With DFT (LDA), we obtain for SiO2 (P6222) (+4.5% uniaxial strain along [1-100]) a calculated smallest direct gap of 5.486 eV. As measured, unstrained SiO2 (P42/mnm) has an optical gap of 8.75 eV (single crystal, 290 K, optical absorption threshold).
Calculations on CdSnTeSe (C2) with DFT-PBE (remark: without LO-TO splitting) yield a highest zone-center phonon of 126 cm-1.
Calculations on BaSrZrTiO6 (Pmm2) (+4.5% biaxial strain in the (001) plane, other dimensions held) with DFT-r2SCAN (remark: doubtful) yield a shortest distance from O to its first shell of neighbours of 1.785 Å.
With DFT-r2SCAN, we obtain for HfSiO$_{4}$ (P2) a volume of 18.4 Å³/atom. Experiment gives HfSiO4 (I41/amd) a volume of 10.73 Å³/atom (diffraction).
Calculations on Ag2Cl (P-3m1) with DFT-r2SCAN yield a density of states at the Fermi level of 0.161 states/eV per atom and a mean Fermi velocity of 8.926 10⁵ m/s.
Calculations on InScO$_{3}$ (R3c) (under an applied pressure of 9 GPa) with DFT-PBEsol yield a static dielectric constant of 14.7.
With PBE+U, we obtain for MnLi$_{2}$P$_{2}$O$_{8}$ (C2/c) a magnetic moment of 0.23 μB/atom.
With DFT-PBE, we obtain for Ga$_{2}$PSb (P-4m2) (ε$_{biax}$ = -1.2% in the (001) plane) a lattice constant a of 4.088 Å, a lattice constant c of 5.935 Å, a density of 4.891 g/cm³, a mean distance to the nearest neighbour of 2.483 Å, a shortest distance from Sb to its first shell of neighbours of 2.622 Å and a longest distance from Sb to its first shell of neighbours of 2.622 Å.
Calculations on Co$_{3}$Fe$_{8}$TiHo (Imm2) with DFT-PBE yield a formation energy of -0.11 eV/atom.
Calculations on HfTi2IrSi4 (Pm) (-3% biaxial strain in the (001) plane) with DFT-PBEsol yield a longest distance from Ti to its first shell of neighbours of 2.778 Å and a strain normal to the (001) plane of 4.350 %.
Calculations on Ga$_{4}$PAs$_{3}$ (Pc) (ε$_{biax}$ = +3% in the (010) plane) with PBE0 yield a calculated band gap of 1.80 eV. In the lab, Ga4PAs3 (alloy, F-43m) shows a band gap of 1.72 eV (film, photoluminescence).
With MACE-MPA-0 (machine-learned potential), we obtain for AlIn$_{3}$Sb$_{3}$As (Pm) (+2.4% uniaxial deformation along [010]) a volume of 32.9 Å³/atom.
With DFT-PBEsol, we obtain for a sheet of PtSnS$_{3}$Se (+3% uniaxial strain along the shortest lattice vector) (remark: doubtful) an electron affinity of 5.07 eV.
Calculations on Al$_{3}$MgB$_{8}$ (C2/m) with DFT-PBEsol yield a volume of 8.6 Å³/atom.
Calculations on MoTa (Cmmm) (ε$_{biax}$ = +0.8% in the (001) plane) with EAM (force field) yield a volume of 16.8 Å³/atom.
Calculations on β-V$_{2}$H (C2/m) (ε$_{biax}$ = +2% in the (001) plane) with PBE+rVV10L yield a density of states within about 0.2 eV of the Fermi level of 0.680 states/eV per atom and a mean Fermi velocity of 3.526 10⁵ m/s.